Simulation summary

Crystal; Symmetry; expt.; Theory; Calculated smallest direct gap [eV]; Theoretical density [g/cc]; E_compound − E_competing phases [meV/atom]
Sr2SnO4; P42/ncm; Sr2SnO4 (Cmce): optical gap = 4.6 eV (roughly, at an unstated temperature, by optical absorption); hybrid DFT (HSE06); 4.64; 5.73; -13